First-principles data

Calculations on As$_{2}$Se$_{3}$ in C2/m, No. 12 (under biaxial strain of +1% in the (100) plane) with PET-OMat-S+D3(BJ) (machine-learned potential) yield an energy relative to the unstrained cell of 1.353 meV/atom and a mean in-plane stress, positive in tension of 0.894 GPa. With PBEsol, we obtain for Ta$_{6}$NbC$_{7}$ in R$\bar{3}$m, No. 166 an energy of formation of -0.67 eV per atom. Calculations on MgO in Fm$\bar{3}$m, No. 225 (under biaxial strain of +3% in the (001) plane) with HSE06@PBE yield a computed band gap of 6.02 eV. Experimentally, unstrained MgO (Fm-3m) has a band gap of 8.0 eV (probably optical gap). With HSE06@PBE, we obtain for a two-dimensional (2D) nanosheet of InS an electron affinity of 3.43 eV. Calculations on Pb$_{3}$Sn in C2/m, No. 12 with PBEsol yield a bulk modulus of 49 GPa. Calculations on tetragonal SnO (under biaxial strain of -0.8% in the (001) plane) with PBE+D2 yield a density of states within about 0.2 eV of the Fermi level of 0.048 states/eV per atom. Calculations on CsAu$_{2}$Br$_{3}$ in Cmcm, No. 63 with PBE+D3 yield a computed smallest direct gap of 1.404 eV. Calculations on HfV$_{2}$H$_{4}$ in I4$_{1}$/a, No. 88 (under biaxial strain of +1% in the (100) plane) with MACE-MPA-0 (machine-learned potential) yield a volume of 8.3 Å³ per atom. With LDA, we obtain for ordered GeSe$_{0.5}$Te$_{0.5}$ in P4/mmm, No. 123 a bulk modulus of 63 GPa. When GeSe0.5Te0.5 (alloy, R3m) is measured, the bulk modulus is 43 GPa (synchrotron powder XRD in a diamond anvil cell). Calculations on Ti$_{4}$HfCN$_{4}$ in R3m, No. 160 (under biaxial strain of -1.5% in the (0001) plane) with PET-OMat-S (machine-learned potential) yield a volume of 10.0 Å³ per atom. With PBE, we obtain for LiMnS$_{2}$ in R$\bar{3}$m, No. 166 (under biaxial strain of -1.5% in the (10$\bar{1}$0) plane) (remark: not the ground state) a lattice constant c of 17.82 Å, a density of 3.280 g/cm³, a mean distance to the nearest neighbour of 2.471 Å, a shortest distance from Mn to its first shell of neighbours of 2.432 Å, a longest distance from Mn to its first shell of neighbours of 2.484 Å and a strain normal to the (10-10) plane of 1.103 %. Calculations on TiPtS$_{2}$Se$_{2}$ in P2/m, No. 10 with PBE+D3(BJ) yield an energy of formation of -0.75 eV per atom. Calculations on Cd$_{3}$S$_{2}$Se in P3m1, No. 156 ([0001] axis strained uniaxially by +2%) with MACE-MPA-0 (machine-learned potential) yield a volume of 27.8 Å³ per atom. With PBEsol, we obtain for Ag$_{2}$S in Cmcm, No. 63 (+2.4% equibiaxial strain in (100), other strain components zero) a lowest optical phonon at the zone centre (negative if imaginary) of 27.30 cm⁻¹. With r2SCAN, we obtain for Cd2SeTe in Pmn21 (+4.5% shear strain between [001] and [100]) an energy relative to the unstrained cell of 2.437 meV/atom and a shear stress of 0.540 GPa. With PBE+U, we obtain for rutile-type CoF$_{2}$ (-3.6% equibiaxial strain in (001), other strain components zero) a net moment of 0.00 μB per atom.